{"compound": "GaFe5P", "space_group": "P4/mmm", "system": "Co_{Fe} defect (12-fold site), 1 in every 20 substituted", "method": "r²SCAN", "substitution energy [eV]": 0.13}
{"compound": "CdCu2SiS4", "space_group": "I-42m", "system": "(100)-oriented surface, film 8.1 angstroms in thickness", "method": "r2SCAN+SOC", "electron affinity [eV]": 5.39}
{"compound": "GaZnNi2Sc4", "space_group": "R-3m", "system": "(10-10)-oriented surface, film 3.9 angstroms in thickness", "method": "r²SCAN", "mean distance to the nearest neighbour [Å]": 2.566, "distance between the film's outermost nuclei [Å]": 2.972, "shortest distance between two atoms [Å]": 2.363}
{"compound": "Pd4Cu3InSn", "space_group": "Cm", "method": "HSE06", "density of states within about 0.4 eV of the Fermi level [states/eV per atom]": 0.257, "highest zone-centre vibration of the computed cell [cm⁻¹]": 197.0, "energy of mixing from Pd4Cu3Sn2 and Pd4Cu3In2 in the C2/m structure [meV/atom]": -3.302}
{"compound": "Mg4TiPt5", "space_group": "P4/mmm", "system": "(110) surface, 6.2 Å film", "method": "PBEsol", "density of states within about 0.2 eV of the Fermi level [states/eV per atom]": 0.543}
{"compound": "InLaPo2", "space_group": "Amm2", "system": "(110)-oriented surface, film 9.7 angstroms in thickness", "method": "r²SCAN", "ionization energy [eV]": 3.76}
{"compound": "SnVBaF6", "space_group": "P1", "system": "neutral Vac_{F} defect (site 5 of 6), 27-atom host supercell", "method": "PBEsol", "mean outward shift of the defect site's first shell of neighbours [Å]": -0.407, "largest shift of a host atom [Å]": 0.663}
{"compound": "MgBaF4", "system": "film, in (010) orientation,, slab thickness of about 7 Å", "method": "HSE06", "ionization energy [eV]": 9.80}
{"compound": "ordered WSe1.5Te0.5", "space_group": "Pm", "method": "rev-vdW-DF2", "density of states within about 0.2 eV of the Fermi level [states/eV per atom]": 0.181}
{"compound": "MoTiC2", "space_group": "R3m", "system": "Si_{C} defect (site 2 of 2), 3.85% Si doping", "method": "vdW-DF-C09", "density of states within about 0.4 eV of the Fermi level [states/eV per atom]": 0.122}
{"compound": "In3Sn3Se8", "space_group": "R-3m", "system": "Cl substituting for Se (next to 1 In and 3 Sn), 1 in 16", "method": "r²SCAN", "density of states within about 0.4 eV of the Fermi level [states/eV per atom]": 0.254}
{"compound": "InTlCu2S4", "space_group": "I-4", "system": "Sn_{Tl} defect, 1 in every 4 substituted", "method": "MS-B86bl", "remark": "doubtful", "net spin moment of the cell [μB]": 0.465, "largest spin moment on one atom [μB]": 0.079}
{"compound": "Hf3Cu4Si2", "space_group": "P-62m", "method": "r²SCAN", "density of states within about 0.4 eV of the Fermi level [states/eV per atom]": 0.309}
{"compound": "AlFe2B2", "space_group": "Cmmm", "method": "r²SCAN", "net magnetic moment [μB/atom]": 0.60, "experimental value": "saturation moment per atom = 0.5 μB (orthorhombic AlFe2B2 type, powder, SQUID magnetometry)"}
{"compound": "NiCo2Fe3", "space_group": "P3m1", "method": "MEAM (force field)", "remark": "not the ground state", "shear modulus (Hill average) [GPa]": 67.67, "Young's modulus (Hill average) [GPa]": 182.2, "elastic constant C11 [GPa]": 301.5, "elastic constant C12 [GPa]": 145.1, "elastic constant C13 [GPa]": 134.8, "elastic constant C33 [GPa]": 344.3}
{"compound": "Ni7CoSi2Ge2", "space_group": "Pm", "system": "Al_{Si} defect (next to 10 Ni), 1 in every 4 substituted", "method": "r2SCAN+rVV10", "density of states within about 0.4 eV of the Fermi level [states/eV per atom]": 0.462}
{"compound": "Ga3Nb3Ti7Sb3", "space_group": "P-62m", "system": "neutral V_{Ti} defect (8-fold site), 32-atom host supercell", "method": "AM05", "density of states within about 0.4 eV of the Fermi level [states/eV per atom]": 0.915}
{"compound": "Pd8Ti", "space_group": "I4/mmm", "system": "neutral N_{i} defect, palladium-rich, 27 atoms/cell", "method": "SG4", "remark": "doubtful: it includes the strain energy of another functional's geometry", "formation energy [eV]": 0.50}
{"compound": "rutile MoO2", "space_group": "P42/mnm", "method": "r²SCAN", "density of states within about 0.2 eV of the Fermi level [states/eV per atom]": 0.200, "spin polarisation near the Fermi level [%]": 100, "largest spin moment on one atom [μB]": 1.365}
{"compound": "CoV2BaO8", "space_group": "P-3", "method": "PBEsol", "density of states within about 0.4 eV of the Fermi level [states/eV per atom]": 0.358, "spin polarisation near the Fermi level [%]": -76.44, "largest spin moment on one atom [μB]": 0.695}
{"compound": "AlAg4Sc5", "space_group": "P4/mmm", "system": "neutral Sc_{Ag} defect (14-fold site), 40-atom host supercell", "method": "r²SCAN", "density of states within about 0.4 eV of the Fermi level [states/eV per atom]": 0.883}
{"compound": "MnPd2Ga", "space_group": "I4/mmm", "method": "HSE06", "density of states within about 0.2 eV of the Fermi level [states/eV per atom]": 0.309, "spin polarisation near the Fermi level [%]": -0.36, "largest spin moment on one atom [μB]": 4.373}
{"compound": "ordered PbSe0.6Te0.4", "space_group": "Immm", "system": "(010)-oriented surface, film 6.3 angstroms in thickness", "method": "HSE06", "calculated smallest direct gap [eV]": 1.441}
{"compound": "Co7V3", "space_group": "C2/m", "method": "PBEsol", "formation energy [eV/atom]": -0.20}